According to r²SCAN+rVV10, CuSn3O4 (space group Fmm2) (remark: doubtful: it includes the strain energy of another functional's geometry) has a formation energy of -1.22 eV per atom.

At the PBE+D3(BJ) level, Ge2S3Se (space group P3m1) shows a density of 4.439 g/cm³, a mean distance to the nearest neighbour of 2.446 Å, a lattice constant a of 3.454 Å, a lattice constant c of 23.20 Å and a mean distance from the Ge site to its 6 nearest neighbours of 2.456 Å.

According to DFT-LDA, trigonal Na₂BiAsSnS₆ (space group P3, #143) has a density of 4.313 g/cm³, a mean distance to the nearest neighbour of 2.548 Å, a lattice constant a of 6.527 Å, a lattice constant c of 6.689 Å and a mean distance from the Na site to its first shell of neighbours of 3.117 Å.

According to GGA-PBEsol, tetragonal InCuGa₂ (space group P4/mmm, #123) has a bulk modulus of 68 GPa.

According to GGA-PBEsol, tetragonal AgLuOS (space group I4̄m2, #119) has a volume of 16.8 Å³ per atom.

At the MACE-MPA-0 (machine-learned potential) level, BaSeO4 (space group F-43m) shows a volume of 18.7 Å³ per atom. When BaSeO4 (Pnma) is measured, the volume is 15.65 Å³/atom (diffraction).

At the r²SCAN level, FeSi-type RuSi (space group P2₁3, #198) shows a lowest optical phonon at the zone centre (negative if imaginary) of 165.5 cm⁻¹.

At the GGA-PBE level, BaAl2ZrO6 (space group Imm2) shows a theoretical smallest direct gap of 3.346 eV.

According to GGA-PBE, orthorhombic WNbSi₄ (space group Cmmm, #65) has a volume of 14.2 Å³ per atom.

At the MACE-MPA-0 (machine-learned potential) level, TaNbSe5 (space group I4mm) (at 4 GPa) shows a volume of 36.4 Å³ per atom.

According to GLLB-SC, orthorhombic Si₃GeSn₂ (space group Imm2, #44) has a theoretical smallest direct gap of 0.452 eV.

At the EAM (force field) level, rhombohedral AgNi (space group R3̄m, #166) (+1.5% strain along the [0001] axis, no transverse cell relaxation) shows an energy relative to the unstrained cell of 2.002 meV/atom and a uniaxial stress, positive in tension of 2.920 GPa.

At the GLLB-SC level, monoclinic HfO₂ (space group C2/m, #12) (biaxial ε∥ = -1.6%, (100) plane) (remark: doubtful) shows an electron effective mass of 0.53 electron masses.

According to r²SCAN, a free-standing 2D crystal of MoSSe (biaxial in-plane strain ε = +3%) has a mean distance to the nearest neighbour of 2.467 Å, a height between the outermost atoms of 3.273 Å, a shortest distance from Se to its first shell of neighbours of 2.550 Å and a longest distance from Se to its first shell of neighbours of 2.562 Å.

At the PET-OMAD-S (machine-learned potential) level, Hf4TaC5 (space group R-3m) (+2% biaxial strain in the (10-10) plane, other dimensions held) shows an energy relative to the unstrained cell of 16.76 meV/atom and a mean in-plane stress, positive in tension of 10.94 GPa.

At the GGA-PBEsol level, rhombohedral FeLaO₃ shows a largest spin moment on one atom of 3.918 μB. When FeLaO3 (Pnma) is measured, the ordered moment is 4.6 μB (for Fe).

According to GGA-PBE, tetragonal Pd₂CoRuSi₈ (space group P4mm, #99) (biaxial ε∥ = +3%, (001) plane) has a density of states within about 0.4 eV of the Fermi level of 0.313 states/eV per atom, an energy relative to the unstrained cell of 6.942 meV/atom and a mean in-plane stress, positive in tension of 2.104 GPa.

According to rVV10, Sn4SiC3 (space group Pmm2) (at 1 GPa) has a lattice constant a of 3.013 Å, a lattice constant b of 3.539 Å, a lattice constant c of 14.39 Å, a density of 5.833 g/cm³, a mean distance to the nearest neighbour of 2.233 Å and a shortest distance from Sn to its first shell of neighbours of 2.121 Å.

At the GGA-PBEsol level, orthorhombic Nb₃Zr (space group Cmmm, #65) (biaxial ε∥ = -1.2%, (001) plane) shows a longest distance from Zr to its first shell of neighbours of 3.454 Å and a strain normal to the (001) plane of 1.873 %.

At the DFT-LDA level, orthorhombic TaZrGe₂ (space group Pmm2, #25) shows a density of states within about 0.2 eV of the Fermi level of 0.459 states/eV per atom and a mean Fermi velocity of 5.877 10⁵ m/s.

At the r²SCAN level, orthorhombic Re₂V₂TaSc (space group Imm2, #44) (shear strain of +3.38% between the [001] and [010] directions) shows a density of states within about 0.2 eV of the Fermi level of 0.414 states/eV per atom.

According to GGA-PBE, trigonal CSi₅ (space group P31m, #157) has a lowest optical phonon at the zone centre (negative if imaginary) of 119.3 cm⁻¹.

At the GGA-PBE level, CuPt-ordered GaInAs2 (space group R3m) (remark: without LO-TO splitting) shows a highest zone-center phonon of 241 cm⁻¹.

At the GGA-PBEsol level, monoclinic ordered PtGe₀.₂₅Si₀.₇₅ (space group Pm, #6) shows a formation energy of -0.68 eV per atom.

According to r²SCAN+rVV10, rhombohedral AlB₂N₃ (space group R32, #155) (P = 1 GPa) has a hole mass (harmonic mean over directions) of 0.886 m_e.

According to GGA-PBE, cubic Mn (space group Im3̄m, #229) has a bulk modulus of 280 GPa. Experiment gives Mn (I-43m) a bulk modulus of 123.56 GPa (298 K).

According to GGA-PBEsol, Ta2WMo2 (space group I4mm) (+1.5% biaxial strain in the (001) plane, other dimensions held) has a theoretical band gap of 0.00 eV.

At the SCAN level, rhombohedral TiSiO₄ (space group R3̄m, #166) shows a theoretical smallest direct gap of 3.635 eV.

At the GGA-PBE level, rhombohedral ordered In₀.₂₅Ga₀.₅Al₀.₂₅As (space group R3m, #160) (uniaxial strain ∥ [0001]: -1%) (remark: doubtful: the gap is so narrow that the bands may be crossed or inverted) shows a theoretical smallest direct gap of 0.104 eV.

At the GGA-PBE level, orthorhombic CrV₃O₈ (space group Immm, #71) shows a lattice constant a of 5.717 Å, a lattice constant b of 6.445 Å, a lattice constant c of 6.475 Å, a density of 4.633 g/cm³ and a mean distance to the nearest neighbour of 1.903 Å.

At the PET-OMAD-S (machine-learned potential) level, rhombohedral ordered Sc₀.₅In₀.₅N (space group R3̄m, #166) (biaxial ε∥ = +2.4%, (0001) plane) shows an energy relative to the unstrained cell of 16.94 meV/atom and a mean in-plane stress, positive in tension of 9.397 GPa.

According to GGA-PBE, trigonal TiSn₃S₄Se₄ (space group P3m1, #156) (remark: doubtful: the gap is so narrow that the bands may be inverted) has an electron effective mass of 0.74 electron masses.